Simulation summary

LuN2OTa in P4mm, at 10 GPa / HSE12s+SOC / cell volume per atom 12 Å^3/atom
CrCs2F6Rb in Fm-3m / HSEsol / cell volume per atom 19 Å^3/atom
C14H12Ag2F6N4S4 in P-1 / rVV10 / cell volume per atom 13 Å^3/atom
CoFe2 in Cmcm / r2SCAN meta-GGA / cell volume per atom 11 Å^3/atom
Co2Ir2Ru in P-3m1, parallel (FM) spin order / DFT-LDA / cell volume per atom 12 Å^3/atom
Fe3Cu in Cmcm / r²SCAN+rVV10 / cell volume per atom 12 Å^3/atom
Cd4Hg2SSeTe4 in C222 / GAM / cell volume per atom 36 Å^3/atom
Y4Co2Sn5 in C2/m, +0.5% biaxial strain in the (010) plane / SevenNet-0 (machine-learned potential) / cell volume per atom 24 Å^3/atom
BiNb4Pb4Sb3 in I4mm / PET-OMat-S (machine-learned potential) / cell volume per atom 24 Å^3/atom
LiNi5 in R32 / MACE-MPA-0 (machine-learned potential) / cell volume per atom 11 Å^3/atom
Al2As3Ga2P in P3m1, uniaxially strained by -1% along [0001] / GFN1-xTB (tight binding) / cell volume per atom 22 Å^3/atom
triclinic CaGe2O5 / HSE06 hybrid DFT / cell volume per atom 11 Å^3/atom [lab value: volume = 11.35 Å³/atom (diffraction)]